Pb2Zn2S3Te (No. 156) / evGW0@r2SCAN / calculated minimum direct band gap: 1.672 eV
Co2MnIn (Fm-3m) / DFT-PBEsol / C12: 157.3 GPa / C44: 112.3 GPa / maximum atom-resolved spin moment: 2.888 μ_B / Poisson's ratio from the Hill-averaged bulk and shear moduli: 0.326 / vL (polycrystal): 5.427 km s⁻¹ / isotropic aggregate VS: 2.755 km s⁻¹
MnFeNi4Cu2N2 (No. 139) / DFT (r2SCAN) (remark: not the ground state) / net magnetic moment μ: 0.7 μ_B/atom
ScAl2N3 (No. 119) / hybrid DFT (HSE06) / calculated minimum direct band gap: 3.620 eV
Zr2SnPtSe4Te4 (No. 8) / HSE06+D3(BJ) / formation energy: -0.8 eV per atom
TiCu2 (P6/mmm) / hybrid DFT (HSE06) / ΘD (elastic): 404.9 K
ScInN2 (No. 160), (0001) in-plane biaxial strain of -0.5% / DD-RSH-CAM / calculated band-gap energy: 2.3 eV
Y2ZnAl (No. 44) / DFT (r2SCAN) / electronic DOS in a window of about ±0.2 eV centered on the Fermi energy: 0.754 states/eV per atom / average Fermi velocity: 3.023 10⁵ m/s / polarization-averaged intraband plasma energy: 3.145 eV / ρ × λ (directional average): 19.79 10⁻¹⁶ Ω m² / energy relative to the Fm-3m phase: 77.73 meV atom⁻¹
CsFeF6 (No. 166), cell parameters taken from CsOsF6 / DFT (r2SCAN) / maximum atom-resolved spin moment: 2.415 μ_B
Zr6GaSi (No. 200), cell parameters taken from Nb6GaSi / hybrid DFT (HSE06) / electronic DOS in a window of about ±0.2 eV centered on the Fermi energy: 0.953 states/eV per atom
KNa5O2S (No. 8) / DFT-PBEsol (remark: doubtful) / mean high-frequency relative permittivity: 3.582 / n_avg (long-wavelength limit, mean over directions): 1.893
titanite-type CaGe2O5 (No. 15), -3% [010] uniaxial strain / DFT-PBEsol / cell volume per atom: 11 Å^3/atom [measured: unstrained CaGe2O5 (P1): volume 11.28 Å³/atom (diffraction)]
LiNi2P2 (I4/mmm) / DFT (r2SCAN) (remark: without LO-TO splitting) / highest phonon wavenumber at q = 0 (without LO–TO splitting): 488 cm⁻¹
AlPSe4 (No. 82) / r2SCAN+rVV10 / average electron effective mass: 0.59 m0
Ag2HgGeSe2Te2 (No. 42), -1.5% [100] uniaxial strain / SG4 / cell volume per atom: 28 Å^3/atom
TiNbAl2 (No. 31) / PET-OMAD-S (machine-learned potential) / K0: 125 GPa
AgZn2InO4 (No. 121), -1% [110] uniaxial strain / r2SCANh / calculated minimum direct band gap: 0.888 eV / strain energy: 0.340 meV atom⁻¹ / applied uniaxial stress (σ > 0 for tension): -0.792 GPa
Ca2SSe (R-3m), -1.5% biaxial strain in the (0001) plane / OFR2 / strain energy: 4.216 meV atom⁻¹ / direction-averaged in-plane stress σip (positive for tension): -1.747 GPa
Al2In2PAsSb2 (No. 42) / DFT-PBEsol / lowest ω_opt(Γ) (< 0 if imaginary): 56.84 cm⁻¹
Li2In2SeS3 (No. 5) / r2SCAN+D4 / calculated band-gap energy: 2.5 eV
Cs2LiAuF6 (No. 139), applied [110]–[001] shear of +4.5% / r2SCAN+D3(BJ) / static dielectric constant ε0: 10
V2AlC (No. 160) / PET-OMAD-S (machine-learned potential) / cell volume per atom: 12 Å^3/atom
LaAuCo2 (No. 160) / DFT (r2SCAN) / cell volume per atom: 20 Å^3/atom
Co3NiCu8 (No. 164) / DFT (LDA) / net magnetic moment μ: 0.4 μ_B/atom